Calculated properties

AuIn3As2Te2 (P-4m2), at 4 GPa | r2SCAN meta-GGA | volume 29.0 Å³ per atom
ordered In0.25Ga0.25Al0.5Sb0.25As0.75 (Cm) | DFT (PBEsol) | density of states within about 0.4 eV of the Fermi level 0.423 states/eV per atom | highest zone-centre vibration of the computed cell 268.4 cm⁻¹
LiCa2AgBr6 (R3), on the lattice of LiCa2AgCl6 | r2SCAN meta-GGA | calculated smallest direct gap 4.306 eV
ordered Sn0.5Si0.5C3 (P3m1) | GFN1-xTB (tight binding) | density of states within about 0.2 eV of the Fermi level 0.224 states/eV per atom | elastic constant C11 494.3 GPa | elastic constant C12 97.99 GPa | elastic constant C13 198.3 GPa | elastic constant C33 556.0 GPa | elastic constant C44 -61.32 GPa
B2 Mo1 (P6_3/mmc), constrained to the CrB2 lattice | rSCAN | calculated band gap 0.00 eV [lab value: unstrained B2 Mo1 (phase not stated): band gap 0 eV (a metal, no gap)]
Ni2AuGa (P4/mmm), +2.4% biaxial strain in the (001) plane, other dimensions held | PET-OMat-S (machine-learned potential) | lowest optical phonon at the zone centre (negative if imaginary) 76.31 cm⁻¹
Li2 P1 Rb1 S1 Se3 (Cm) | r2SCAN meta-GGA | mean electron mass 0.62 electron masses
K1 Li1 Mg1 O2 (C2/m) | DD-RSH-CAM | calculated band gap 7.39 eV
Cl6 N1 O2 Pd1 (Cmmm), under 1.5 GPa pressure | PBEsol+SOC | density of states within about 0.2 eV of the Fermi level 0.811 states/eV per atom | largest spin moment on one atom 0.088 μB | largest orbital moment on one atom, in size 0.005 μB
NbW3 (P4/mmm) | HISS | volume 16.2 Å³ per atom
pyrite-type TiO2 | r2SCAN meta-GGA | lowest optical phonon at the zone centre (negative if imaginary) -236.2 cm⁻¹
LiCdSBr (P3m1) | DFT (PBEsol) (remark: without LO-TO splitting) | top optical phonon 365 cm⁻¹
B3N2P (I-4m2), at 10 GPa | rev-vdW-DF2 | calculated smallest direct gap 1.679 eV
NaScS2 (R3m) | TASK | calculated band gap 2.64 eV
ordered TiTa0.5Nb0.5Cu4 (C2/m) | r2SCAN meta-GGA | volume 13.2 Å³ per atom
Al1 Ca1 Rh1 Si2 (I-4m2) | DFT-LDA | density of states within about 0.2 eV of the Fermi level 0.317 states/eV per atom
Al6 As2 P1 Sb3 (P3m1) | SCAN+rVV10 | hole mass (harmonic mean over directions) 0.280 m_e
LaW2Al4 (I4/mmm) | r2SCAN meta-GGA | energy of formation -0.23 eV per atom
Li2MgPbSe3S (P1) | DFT (PBEsol) (remark: doubtful) | mean electronic relative permittivity 6.866 | long-wavelength refractive index (mean over directions) 2.620
AlIn3N2PAs (P1), -1% uniaxial strain along [001] | HSE06 hybrid DFT | calculated smallest direct gap 1.016 eV | energy relative to the unstrained cell 0.746 meV/atom | uniaxial stress, positive in tension -1.256 GPa
In5AsP2SO2 (Pmm2) | MACE-MPA-0+D3(BJ) (machine-learned potential) (remark: doubtful: the cell and its end members may not have kept one structure) | energy of mixing from In5As3SO2 and In5P3SO2 in the Pmm2 structure -2.087 meV/atom
N2 W1 (Fd-3m), ε_biax = +3.6% in the (001) plane | MS1 | volume 26.3 Å³ per atom [lab value: unstrained N2 W1 (R-3m): volume 13.18 Å³/atom (diffraction)]
Ag2 Sr1 Te2 (Fmmm) | HSE06 hybrid DFT | lattice constant a 4.299 Å | lattice constant c 15.13 Å | density 6.634 g/cm³ | mean distance to the nearest neighbour 3.039 Å | mean distance from Ag to its 8 nearest neighbours 2.977 Å
As1 Br1 Cl2 Zn3 (Pm) | DFT (PBEsol) (remark: doubtful) | static permittivity 9.2
ZnTeO4 (P2/c) | mBJ | mean electron mass 0.39 electron masses
Ag1 H6 Li1 Na1 Rh1 (F-43m) | PET-OMAD-S (machine-learned potential) | shear modulus (Hill average) 31.55 GPa | Young's modulus (Hill average) 80.98 GPa | highest zone-centre vibration of the computed cell 2114 cm⁻¹ | Poisson's ratio (Hill average) 0.283 | longitudinal speed of sound in a polycrystal 4.688 km/s | transverse speed of sound in a polycrystal 2.577 km/s
CrB-type TaB, uniaxial [001] strain of -0.75% | DFT (PBEsol) | volume 11.1 Å³ per atom [lab value: unstrained TaB (Cmcm): volume 11.21 Å³/atom (diffraction)]
Ag4 Au1 Sb1 (P2/m) | HSE06 hybrid DFT | volume 18.8 Å³ per atom
ordered Mg0.5Zn0.5O (Pmmn), ε_biax = -1.5% in the (100) plane | r2SCAN meta-GGA | energy relative to the unstrained cell 5.161 meV/atom | mean in-plane stress, positive in tension -5.749 GPa
Pb2HgSSe2 (P3m1) | HSE06 hybrid DFT | energy of formation -0.36 eV per atom
As1 Na1 Sr1 (F-43m) | DFT (PBEsol) (remark: without LO-TO splitting) | top optical phonon 168 cm⁻¹
ordered Mo1.5W0.5N (Pmm2), uniaxial [001] strain of +2% | HSE06 hybrid DFT | density of states within about 0.2 eV of the Fermi level 0.286 states/eV per atom | energy relative to the unstrained cell 6.988 meV/atom | uniaxial stress, positive in tension 9.312 GPa